With HSE06@PBE, we obtain for a (11-20)-oriented surface of Ag2ClBr (R-3m) (5.9-Å-thick slab) a calculated energy band gap of 2.10 eV.

Calculations on monoclinic NaOH (P21/m) with HSE06@PBE yield a calculated energy band gap of 4.83 eV.

With HSE06, we obtain for a two-dimensional (2D) nanosheet of WMoS4 (Pmma) (2L) a calculated energy band gap of 1.82 eV. When WMoS4 (alloy, P63/mmc) is measured, the optical gap is 1.87 eV (1 layer, reflectance contrast at room temperature).

Calculations on a (001)-oriented surface of Nb2MoSi6 (C222) (13.1-Å-thick slab) with r²SCAN yield a calculated energy band gap of 0.00 eV.

With HSE06@PBE, we obtain for a (001)-oriented surface of GeSiO4 (P21) (21.1-Å-thick slab) a calculated energy band gap of 4.82 eV.

Calculations on a two-dimensional (2D) nanosheet of AlB3N4 with PBE yield a calculated energy band gap of 4.08 eV.

With HSE06@PBE, we obtain for a two-dimensional (2D) nanosheet of HfSSe (C2/m) (3L) a calculated energy band gap of 1.60 eV.

With LDA, we obtain for a two-dimensional (2D) nanosheet of In2Ga2SSe3 (Cm) (number of layers: 1) a calculated energy band gap of 1.70 eV.